First-principles data

TiSc<sub>2</sub>O<sub>5</sub> [P2<sub>1</sub>/m, no. 11] | HSE | computed least direct gap 5.41 eV | density 3.63 g/cm³ | energy above competing phases -22 meV/atom
Bi<sub>2</sub>S<sub>3</sub> [Fddd, no. 70] | r2SCAN+rVV10 | bulk modulus 31 GPa; vs measured: Bi2S3 (Pnma): bulk modulus 36.6 GPa (pressure-volume equation of state)
BeZn<sub>2</sub>Te<sub>3</sub> [Imm2, no. 44] | G0W0 with spin-orbit coupling | computed band gap 2.9 eV
Ti7N9 [C2/m] | r²SCAN | net moment 0.0 μB/atom